DFT results

| Crystal | Symmetry | Functional | Remark | Formation energy [eV per atom] | measured |
|---|---|---|---|---|---|
| tetragonal YSn₂ | #141 | GGA-PBEsol | - | -0.43 | YSn2 (Cmcm): formation enthalpy = -194.5 kJ/mol, or -0.6721 eV/atom (direct isoperibol calorimetry) |
| rhombohedral SrNiPdSi | #160 | SCAN | doubtful: it includes the strain energy of another functional's geometry | -0.61 | - |
| Mg4Pd3Au | R-3m | LAK | doubtful: it includes the strain energy of another functional's geometry | -0.61 | - |
| tetragonal Cd₄AgAl₃ | #123 | r2SCAN+SOC | - | 0.13 | - |